DFT results

| Compound | Symmetry | Case | Method | Remark | K_0 [GPa] | observed |
|---|---|---|---|---|---|---|
| hexagonal-diamond Ge | P63/mmc | started as lonsdaleite | Tersoff (force field) | - | 76 | Ge (Fd-3m): bulk modulus 75.2 GPa (single crystal, 298 K, from single-crystal stiffnesses) |
| AlY3O6 | No. 146 | - | MACE-MPA-0 (machine-learned potential) | - | 151 | - |
| InGaP2 | P3m1 | - | SevenNet-l3i5 (machine-learned potential) | - | 60 | - |
| CsPbI3 | Pm-3m | on the lattice of CsPbBr3 | r²SCAN+D3(BJ) | - | 40 | unstrained CsPbI3 (Pnma): bulk modulus 14 GPa (powder, synchrotron XRD in a diamond anvil cell) |
| AlGaInP3 | No. 156 | - | PET-OMAD-S (machine-learned potential) | - | 74 | - |
| wurtzite AlAs | - | - | PET-MAD-S 1.6 (machine-learned potential) | - | 69 | AlAs (zincblende, F-43m): bulk modulus 74 GPa |
| HfSi3C4 | No. 160 | - | GFN1-xTB (tight binding) | doubtful: the cell is unstable against strain in DFT | 164 | - |
| LuYTa2O8 | C2 | on the lattice of LaYTa2O8 | SevenNet-l3i5 (machine-learned potential) | - | 100 | - |
| ordered AgGa0.5Al0.5S2 | No. 82 | - | PBEsol | - | 74 | - |
| AuCoFe2 | No. 123 | - | EAM (force field) | doubtful: the cell is unstable against strain in DFT | 182 | - |
| CdHgSeTe | P3m1 | - | PBE | - | 39 | - |
| MoTa2C3 | No. 139 | - | PET-OMat-S (machine-learned potential) | - | 306 | - |